Calculated properties

Au4MnSe4 (I-42m) was studied in DFT (PBEsol) (remark: without LO-TO splitting), where its highest optical phonon frequency at Γ equals 196 cm^-1.
LiUO3 (R-3c) was studied in DFT (r2SCAN) (remark: doubtful; without LO-TO splitting), where its highest optical phonon frequency at Γ equals 749 cm^-1.
KTlCdSnTe4 (I222) was studied in PET-OMat-S (machine-learned potential) (remark: without LO-TO splitting), where its highest optical phonon frequency at Γ equals 182 cm^-1.
Within DFT (PBEsol), Nb3Ru4Zn (R-3m) (remark: without LO-TO splitting) is found to have a highest optical phonon frequency at Γ of 227 cm^-1.
Within MACE-MPA-0 (machine-learned potential), ScAl2CNO (R-3m) (remark: without LO-TO splitting) is found to have a highest optical phonon frequency at Γ of 680 cm^-1.
Within hybrid DFT (HSE06), W2Ru5Ni (Amm2) (remark: without LO-TO splitting) is found to have a highest optical phonon frequency at Γ of 285 cm^-1.
MnV5Cr2 (I4/mmm) was studied in DFT (PBEsol) (remark: without LO-TO splitting), where its highest optical phonon frequency at Γ equals 332 cm^-1.
CeIrAl4Sn2 (P4/mmm) was studied in DFT (r2SCAN) (remark: without LO-TO splitting), where its highest optical phonon frequency at Γ equals 379 cm^-1.
PtCuSn6 (R-3) was studied in DFT (r2SCAN) (remark: without LO-TO splitting), where its highest optical phonon frequency at Γ equals 190 cm^-1.
Within DFT (PBEsol), ScInN2 (R-3m) (on the lattice of YScN2) (remark: without LO-TO splitting) is found to have a highest optical phonon frequency at Γ of 528 cm^-1.
Ti2V3Mo (R-3m) was studied in hybrid DFT (HSE06) (remark: without LO-TO splitting), where its highest optical phonon frequency at Γ equals 355 cm^-1.
Within MACE-MPA-0+D3(BJ) (machine-learned potential), CaAl2SnO6 (P-3m1) (remark: without LO-TO splitting) is found to have a highest optical phonon frequency at Γ of 871 cm^-1.
Within SevenNet-l3i5 (machine-learned potential), CoNiPd2 (P-6m2) (remark: without LO-TO splitting) is found to have a highest optical phonon frequency at Γ of 247 cm^-1.
RbTe (Pbam) (+1.6% uniaxial strain along [100]) was studied in DFT (PBEsol) (remark: without LO-TO splitting), where its highest optical phonon frequency at Γ equals 158 cm^-1.
Within GFN1-xTB (tight binding), Ga2Al3As4Sb (Imm2) (remark: without LO-TO splitting) is found to have a highest optical phonon frequency at Γ of 366 cm^-1.
InHf5N4 (C2/m) was studied in PET-OMat-S (machine-learned potential) (remark: without LO-TO splitting), where its highest optical phonon frequency at Γ equals 533 cm^-1.
Nb11Cr (Cmmm) was studied in DFT (PBEsol) (remark: without LO-TO splitting), where its highest optical phonon frequency at Γ equals 234 cm^-1.
Pb2TiSnO6 (Fm-3m) was studied in SevenNet-0 (machine-learned potential) (remark: without LO-TO splitting), where its highest optical phonon frequency at Γ equals 766 cm^-1.
Within rVV10, C9H6FNO3Se (P-1) (remark: without LO-TO splitting) is found to have a highest optical phonon frequency at Γ of 3186 cm^-1.
Mo3S4Se2 (Cm) was studied in PET-MAD-S 1.6+D3(BJ) (machine-learned potential) (remark: without LO-TO splitting), where its highest optical phonon frequency at Γ equals 424 cm^-1.
Within DFT (PBEsol), In6AsSb5 (Pmm2) (remark: without LO-TO splitting) is found to have a highest optical phonon frequency at Γ of 203 cm^-1.
Pd6AuLi (P4/mmm) was studied in PET-MAD-S 1.6 (machine-learned potential) (remark: without LO-TO splitting), where its highest optical phonon frequency at Γ equals 361 cm^-1.
Within DFT (PBEsol), Cs2UO2Cl4 (C2/m) (+2.25% biaxial strain in the (001) plane, other dimensions held) (remark: without LO-TO splitting) is found to have a highest optical phonon frequency at Γ of 886 cm^-1. As measured, unstrained Cs2UO2Cl4 (C2/m) has a highest zone-centre phonon of 922 cm⁻¹ (infrared spectroscopy).
Ti4GaC2O (P-6m2) was studied in MACE-MPA-0 (machine-learned potential) (remark: without LO-TO splitting), where its highest optical phonon frequency at Γ equals 526 cm^-1.